## Al12P9Sb2As in Cm, monoclinic
SevenNet-0 (machine-learned potential) results
Voigt–Reuss–Hill shear modulus: 31.44 GPa
aggregate Young's modulus Y (VRH): 83.17 GPa
frequency of the highest optical mode at Γ in the computed cell: 418.5 cm-1
Al4P3As–Al4P3Sb mixing energy (R3m endmembers as reference): -2.239 meV per atom
Voigt-Reuss-Hill Poisson ratio ν_VRH: 0.323
Vickers hardness predicted by an empirical model: 4.748 GPa

## GaAl2F9 in Cmmm, O substituting for F (site 4 of 4), 1 in 18
r²SCAN results
substitution energy: 3.71 eV

## BeSnAs2 in R3m, (11-20) surface, 6.0 Å film
PBE results
mean nearest-neighbor separation: 2.363 Å
distance between the top and bottom atomic planes of the slab: 4.615 Å
shortest interatomic distance d_min: 2.225 Å

## Pt2CdSn in P-6m2, hexagonal
LAK results
density of states within about 0.4 eV of the Fermi energy: 0.320 states/eV per atom

## ThCu2Si2 in I4/mmm, tetragonal, lanthanum on the thorium site (La_Th), 1 out of 5
PBEsol results
substitution energy: -0.13 eV

## rock salt indium nitride in Fm-3m, cubic, (001) surface, 14.0 Å slab
LDA results
remark: doubtful
vacuum work function: 4.58 eV

## rubidium hexafluoronickelate(IV) in Fm-3m, cubic, (110) surface, 5.9 Å slab
PBE results
remark: doubtful: it includes the strain energy of another functional's geometry
surface energy: 0.19 J/m²

## MgZnGa4O8 in F-43m
SevenNet-0 (machine-learned potential) results
E_f: -1.99 eV atom⁻¹

## Cs4CdAsP in R3m, rhombohedral, (11-20) surface, 6.2 Å slab
HSE06@PBE results
CBM depth below vacuum: 1.13 eV

## SnGe3Se4 in Pm-3m, cubic
HSE06 results
calculated band gap E_g: 0.00 eV

## boron nitride in P-6m2, hexagonal, two-dimensional crystal, 3-layer stack
HSE06@PBE results
calculated minimum direct band gap: 5.926 eV
observed: BN (hexagonal (layered), P63/mmc): smallest direct gap = 6.42 eV (film, 300 K, photocurrent excitation spectroscopy)

## YScN2 in P4/mmm, (110) surface, 16.5 Å film
PBE results
surface energy: 0.90 J/m²